First-principles data

fluorite cadmium fluoride by PBEsol → speed of sound for longitudinal waves 4.84 km s⁻¹, shear wave velocity 2.20 km s⁻¹, Debye temperature T$_D$ 307 K [experiment: longitudinal speed of sound = 4.829 km/s (fluorite, 295 K, Hill average of single-crystal constants, ultrasonic pulse), transverse speed of sound = 2.26 km/s (fluorite, 295 K, Hill average of single-crystal constants, ultrasonic pulse), Debye temperature = 328.5 K (fluorite, calorimetric)]
tetragonal TiRh by PBE+D3 → speed of sound for longitudinal waves 5.74 km s⁻¹, shear wave velocity 2.57 km s⁻¹, Debye temperature T$_D$ 355 K [experiment: TiRh (phase not stated): Debye temperature = 383 K (calorimetric)]
BaMn$_2$Sb$_2$ [I4/mmm] by LDA → speed of sound for longitudinal waves 3.42 km s⁻¹, shear wave velocity 1.81 km s⁻¹, Debye temperature T$_D$ 209 K [experiment: Debye temperature = 202 K (tetragonal ThCr2Si2-type, calorimetric, heat capacity)]
gamma′-trinickel aluminide [Pm$\bar{3}$m] by optB88-vdW → speed of sound for longitudinal waves 6.30 km s⁻¹, shear wave velocity 3.35 km s⁻¹, Debye temperature T$_D$ 490 K [experiment: Debye temperature = 438 K (single crystal, from elastic constants, from elastic moduli, Leibfried method)]